Computed values

LDA+SOC run on MgTi2Pd3 (P4/mmm), on the lattice of MgSc2Pd3 finished: calculated Eg = 0.00 eV
HSE06 run on ScNb2Si (P4/mmm), on the lattice of ScNb2Al finished: calculated Eg = 0.00 eV
HISS+SOC run on Zr3C2 (R-3m), on the lattice of Ta3C2 finished: calculated Eg = 0.00 eV
HSE06 run on ZnHfN2 (I-42d), +0.8% biaxial strain in the (001) plane finished: calculated Eg = 3.29 eV
HSE06 run on VTi2SiC4 (P3m1), -1% uniaxial strain along [11-20] finished: calculated Eg = 0.00 eV
r2SCAN+D3(BJ) run on HfV2S3Se3 (P3m1) finished: calculated Eg = 0.00 eV
TASK run on In2GaF5 (I4mm), +2% uniaxial strain along [110], other dimensions held finished: calculated Eg = 4.45 eV
WC run on Co6SiGe2 (P-62m) finished: calculated Eg = 0.00 eV
rMS-RPBEl run on Co2AgAl (P3m1), +2% uniaxial strain along [1-100] finished: calculated Eg = 0.00 eV
HSE06 run on RbLiZrF6 (P312) finished: calculated Eg = 9.46 eV
HSE06 run on Pb4AtI7 (Cm) finished: calculated Eg = 2.82 eV
HSE06 run on RbLaSnBr6 (P312), +1% biaxial strain in the (11-20) plane finished: calculated Eg = 4.32 eV
HSE06+D3 run on HfZrS3Se (Pm), -2% uniaxial strain along [001] finished: calculated Eg = 1.40 eV
r2SCAN run on HfAgZnIn (P4mm) finished: calculated Eg = 0.00 eV
HSE06 run on Ba2BiTaO6 (R-3), +1% biaxial strain in the (10-10) plane (remark: doubtful: the cells may differ in a second way, such as a distortion that only some of them made, so their differences needn't come from the stated change) finished: calculated Eg = 3.52 eV [expt.: Ba2BiTaO6 (R-3): band gap 3.2 eV (film, 40 nm, optical absorption)]
r2SCAN+D4 run on PSeCl (P3m1), on the lattice of AsSeCl finished: calculated Eg = 0.94 eV
r2SCAN+SOC run on SrYIn4 (I-4m2) finished: calculated Eg = 0.00 eV
DD-r2SCANH run on Cd3S2Se (R3m) finished: calculated Eg = 1.95 eV
r2SCAN+SOC run on Ta3NbAsSb3 (Cm) finished: calculated Eg = 0.00 eV
HSE06+D3(BJ) run on Hf3S2Se3Te (P3m1), -0.8% biaxial strain in the (0001) plane finished: calculated Eg = 0.00 eV
TPSS run on InB4P2Sb3 (R3m), at 4 GPa finished: calculated Eg = 0.00 eV
SCAN+rVV10 run on TaHfW4Mo2 (P-4m2) finished: calculated Eg = 0.00 eV
HSE06 run on CoPdNi4 (Cmmm), +2.25% biaxial strain in the (001) plane (remark: doubtful: it relaxed to a cell whose proportions differ from the given one's by over 8%) finished: calculated Eg = 0.00 eV
optB88-vdW run on Mg3N2 (P-3m1) finished: calculated Eg = 1.58 eV [expt.: Mg3N2 (anti-bixbyite, Ia-3): band gap 2.8 eV]